{"formula": "CoPt3", "sg": "P4/mmm", "xc": "DFT-r2SCAN", "compression modulus [GPa]": 253}
{"formula": "Lu3Ni2Ge3", "sg": "Cmcm", "xc": "DFT-r2SCAN", "compression modulus [GPa]": 112}
{"formula": "FeCoPd6", "sg": "P4/mmm", "xc": "DFT-r2SCAN", "compression modulus [GPa]": 182}
{"formula": "Ni8Zn36Ga5", "sg": "P-43m", "xc": "DFT-r2SCAN", "compression modulus [GPa]": 115}
{"formula": "Ag2InGaTe2Se2", "sg": "C2", "xc": "r²SCAN+rVV10", "compression modulus [GPa]": 50}
{"formula": "TaVSi2As2", "sg": "P4mm", "xc": "DFT-r2SCAN", "compression modulus [GPa]": 162}
{"formula": "copper iron sulfide", "sg": "I-42d", "xc": "DFT-r2SCAN", "compression modulus [GPa]": 84, "experiment": "bulk modulus = 69.9 GPa (chalcopyrite, tetragonal, powder, high-pressure X-ray diffraction)"}
{"formula": "ZrIrPdZn", "sg": "I-4m2", "xc": "DFT-r2SCAN", "compression modulus [GPa]": 188}
{"formula": "C19H16N2O4", "sg": "P1", "xc": "r²SCAN+rVV10", "compression modulus [GPa]": 18}
{"formula": "TiTaAl6", "sg": "P4/mmm", "xc": "DFT-r2SCAN", "compression modulus [GPa]": 129}
{"formula": "Ba2Ag4Zn3In", "sg": "P-4m2", "xc": "DFT-r2SCAN", "compression modulus [GPa]": 51}
{"formula": "ScPt2Zn3", "sg": "P6/mmm", "xc": "DFT-r2SCAN", "compression modulus [GPa]": 146}